First-principles data

crystal, symmetry, case, method, remark, result, expt.
(100) NbNiSi2 surface, P4/nmm, 7.1 Å slab, HSE, -, theoretical energy gap 0.0 eV, -
Ir2CoGa4, R-3m, "neutral Ir-on-Ga antisite defect (11-fold site), cell size N_atoms = 28", HSE, -, N(E) within ~0.4 eV of E_F 0.342 states/eV per atom, -
CsSn2Br5, I4/mcm, -, HSE, -, crystallographic density D_x 4.330 g/cm3; mean nearest-neighbour (NN) spacing 2.905 Å; a 8.589 Å; lattice parameter c 16.01 Å; average distance from Cs to its 10 nearest neighbors 3.845 Å, "a = 8.483, c = 15.28 Å (diffraction)"
(11-20) TaCrGaC surface, P-3m1, 4.5 Å slab, r2SCAN+rVV10, doubtful: the cell's symmetry or starting geometry may have kept it from a lower structure, max. atomic spin moment m_s 1.788 μ_B, -
Rh3NiGa2, P4/mmm, "(110) surface, 8.4 Å film", GGA-PBEsol, -, N(E) within ~0.2 eV of E_F 0.958 states/eV per atom; max. atomic spin moment m_s 0.764 μ_B, -
SrZn4Ge3, P4/mmm, "neutral Sr vacancy, 32-atom simulation cell, with respect to the elemental phases", HSE, doubtful: it includes the strain energy of another functional's geometry, ΔE_f 2.7 eV, -
CoNiIn12, I4/mmm, -, BEEF-vdW, doubtful: it includes the strain energy of another functional's geometry, heat of formation 0.1 eV atom⁻¹, -
LaLu3Ni4Sn2, Amm2, -, r²SCAN, -, heat of formation -0.6 eV atom⁻¹, -